1. monoclinic tungsten chloride WCl4 [C2/m]: r2SCANh calculated band-gap energy 1.14 eV
2. CsCl-type RhHo: OFR2 volume 19.1 A^3/atom; vs measured: volume = 19.26 Å³/atom (diffraction)
3. spinel CdCr2S4 [Fd-3m]: r2SCAN0 calculated band-gap energy 3.02 eV; vs measured: optical gap = 1.6 eV (spinel, 298 K)
4. hexagonal MnAs: RPBE enthalpy of formation -0.22 eV/atom; vs measured: formation enthalpy = -13.7 kcal/mol, or -0.297 eV/atom (298 K)
5. orthorhombic perovskite ZrBaS3, using the r2SCAN-rVV10 relaxed structure: an optimally tuned hybrid with spin-orbit coupling calculated band-gap energy 1.97 eV; vs measured: band gap = 1.83 eV (distorted perovskite, powder, diffuse reflectance and transmittance)
6. TlCl [Pm-3m]: vdW-DF3-opt2 (remark: without LO-TO splitting) highest-frequency Γ mode without LO–TO splitting 59 1/cm; vs measured: zone-centre TO phonon = 63 cm⁻¹ (infrared reflectivity oscillator fit)
7. orthorhombic OsB2 [Pmmn]: r2SCAN+D3 bulk modulus B 331 GPa; vs measured: bulk modulus = 365 GPa (X-ray diffraction under pressure)
8. Mn4Nb2O9 [P-3c1]: BLYP site-resolved spin magnetic moment of Mn 4.00 μB; vs measured: ordered moment = 5 μB (ordered corundum, for Mn)
9. orthorhombic SbSBr [Pnma]: RPBE (remark: it relaxed far from the starting structure) volume 41.6 A^3/atom; vs measured: volume = 26.01 Å³/atom (diffraction)
10. alpha-BeO: r2SCAN0 elastic stiffness constant C33 526 GPa, elastic stiffness constant C44 156 GPa, elastic stiffness constant C66 176 GPa; vs measured: C33 = 494 GPa (bromellite, 298 K), C44 = 147.7 GPa (wurtzite, 298 K, ultrasonic), C66 = 152 GPa (single crystal)
11. CdSiP2 chalcopyrite: r2SCAN0 (remark: the highest of several in any direction) Γ-point LO phonon wavenumber 527 1/cm
12. Fe3Al2Si4 [Cmcm]: vdW-DF3-opt2 enthalpy of formation -0.44 eV/atom
13. potassium blue bronze (Mo10K3O30): r2SCAN+D3 sound velocity, longitudinal 5.00 km/s, transverse sound velocity 2.99 km/s, Debye temperature θ_D 377 K; vs measured: K0.30MoO3 (alloy, C2/m): Debye temperature = 320 K (calorimetric, low-temperature specific heat)
14. monoclinic MoAg2I4O14 [C2/c], at the r2SCAN geometry: HSE06 with spin-orbit coupling calculated direct band gap 3.26 eV
15. CsBi4Te6 [C2/m], on the r2SCAN+rVV10 structure: PBE0 calculated direct band gap 1.27 eV; vs measured: band gap = 0.1 eV (powder, 295 K, infrared diffuse reflectance)
16. tetragonal thallium cadmium tin selenide Tl2CdSnSe4 [I-42m]: r2SCAN+D4 enthalpy of formation -0.57 eV/atom